Calculated properties

* InGaAl2As2Sb2 (Pm), +2.4% (001) biaxial strain: r²SCAN energy relative to the unstrained cell 11.24 meV/atom, mean in-plane stress, positive in tension 2.669 GPa
* InYTeSe (Ima2): r²SCAN volume 30 Å³ per atom
* rocksalt PbSe (Fm-3m), +1.6% (110) biaxial strain: GGA-PBE calculated band gap 0.2 eV; vs measured: unstrained PbSe (NaCl type, Fm-3m): band gap 0.26 eV (at L)
* rhombohedral BaTiO3 (R3m), +0.8% (0001) biaxial strain: LDA volume 12 Å³ per atom; vs measured: unstrained BaTiO3 (R3m): volume 12.84 Å³/atom (diffraction)